- (0001) AgPb4V3O12 surface (space group P6_3, hexagonal): r²SCAN E_surf 0.41 J/m²
- (102) KIn4 surface (space group I4/mmm, tetragonal): r²SCAN E_surf 0.52 J/m²
- LiSbO3 (space group R3c, rhombohedral): r²SCAN volume per atom 10.2 Å^3/atom; vs experiment: LiSbO3 (Pnna): volume = 10.78 Å³/atom (diffraction)
- Rb2PdTeO5 (space group Cmcm): r²SCAN modulus of rigidity 29 GPa, Young's modulus 78 GPa
- InI (space group Cmcm): HSE06+D3 volume per atom 34.5 Å^3/atom; vs experiment: volume = 37.20 Å³/atom (diffraction)
- (01-18) Y2Mg2NiCuBi4 surface (space group R3m, rhombohedral), nonmagnetic calculation: r2SCAN+rVV10 E_surf 0.88 J/m²
- (0001) PtIn surface (space group P6/mmm, hexagonal), slab: large: the study of adsorption in HSE06+D4 (starting from r2SCAN's structures) (remark: on one of two sides that nearly tie) energy of adsorption of sulfur from D4-corrected HSE06 -1.12 eV, E_ads(H) − E_ads(S) (HSE06+D4) 0.41 eV
- (11-20) Ca3SbN surface (space group P6_3/mmc, hexagonal): r²SCAN E_surf 1.07 J/m²
- BaLaPd4Ge2Si2 (space group P4/mmm, tetragonal): r²SCAN modulus of rigidity 36 GPa, Young's modulus 94 GPa
- K3Er2(PO4)3 (space group C2/c, monoclinic): derived from the study of a defect (r2SCAN, against HSE06's band edges), and from the study of self-trapping (r2SCAN, with the carrier's self-interaction removed) energy change on substituting a proton for a hole -0.94 eV
- TiO2 (space group C2/m, monoclinic): the study of doping limits (r2SCAN, against HSE06's band edges) p-type pinning energy relative to the VBM 1.62 eV
- (001) Sr5Hf2N6 surface (space group C2/m, monoclinic): r²SCAN (remark: perhaps lowered by a distortion) E_surf 0.51 J/m²
- TlGd4Al3Ta2O16 (space group P2_1/c, monoclinic): r2SCAN+rVV10 (remark: the magnetic order is undecided) net spin moment 0.00 μB per atom
- Pt8AsTe7 (space group R3m, rhombohedral): r²SCAN volume per atom 23.3 Å^3/atom
- (120) Sr(HF2)2 surface (space group Fddd, orthorhombic): r²SCAN E_surf 0.36 J/m²
- Nb3Ru4Al8 (space group Fm-3m, cubic): r²SCAN ΔEf -0.56 eV per atom